According to DFT-LDA, Co3Ni2Cu3Al8 intermetallic (Pmm2) (pressurized to 20 GPa) has an electronic density of states near the Fermi level (within about 0.4 eV) of 0.368 states/eV per atom and a spin polarization near EF of 1.12 %.
At the HSE06 hybrid DFT level, INaSiSr2 (P4mm) (sheared by +2.25% between the [100] and [001] axes) shows a calculated smallest direct gap of 0.303 eV.
At the GGA-PBEsol level, CdHg4S4Te (R3m) shows a formation energy per atom of -0.25 eV atom⁻¹.
Measurements on O4SiZr (I41/amd) at ambient pressure find a volume of 10.95 Å³/atom (diffraction). According to WC, O4SiZr (P-4m2) (pressurized to 3 GPa) has a volume of 9.9 Å³/atom.
At the GGA-PBE level, FeSn2 (Fmmm) shows a formation energy per atom of 0.01 eV atom⁻¹.
Measurements on InSb (zincblende, F-43m) find a formation enthalpy of -29.3 kJ/mol (298 K). At the GGA-PBE level, indium antimonide (InSb) (Pmmn) shows a formation energy per atom of 0.00 eV atom⁻¹.
At the GGA-PBE level, Ba2HfPbO6 (P4/mmm) (+4.5% uniaxial strain along [100], other dimensions held) shows an elastic strain energy of 20.70 meV atom⁻¹ and a uniaxial tensile stress (negative in compression) of 8.913 GPa.
According to TPSS, Sn5Ge (Cm) (+1.2% biaxial strain in the (010) plane) has an electronic density of states near the Fermi level (within about 0.4 eV) of 0.107 states/eV per atom.
According to GGA-PBEsol, theta-TaN (P-6m2) (at 12 GPa) has a volume change of -3.044 %.
In experiments on unstrained CuGaSe2 (I-42d), the volume is 21.76 Å³/atom (293 K, diffraction). According to PET-OMAD-S (machine-learned potential), chalcopyrite CuGaSe2 (-1.6% equibiaxial strain in (001)) has a volume of 21.2 Å³/atom.
At the DFT-LDA level, Al6InP2Sb5 (R3m) shows a formation energy per atom of -0.23 eV atom⁻¹.
According to GGA-PBEsol, an isolated sheet of BrCrS has an E_vac − E_VBM of 5.71 eV.
According to SCAN, an isolated sheet of S3Sb2 (uniaxially strained by +1.6% along a shortest lattice vector, transverse dimensions unchanged) has an EA of 5.34 eV.
According to CHGNet 0.3.0 (machine-learned potential), Sc3In2N5 (R-3m) (-0.8% biaxial strain in the (0001) plane) has an elastic strain energy of 1.196 meV atom⁻¹ and an average in-plane stress (tensile positive) of -2.031 GPa.
At the PET-OMat-S (machine-learned potential) level, zinc oxide (ZnO) (R-3m) (in the unit cell of NiO) shows a highest zone-center phonon frequency of the computed cell of 528.4 cm⁻¹.
According to GGA-PBEsol, barium calcium oxide (BaCaO2) (P-6m2) has a bulk modulus of 89 GPa.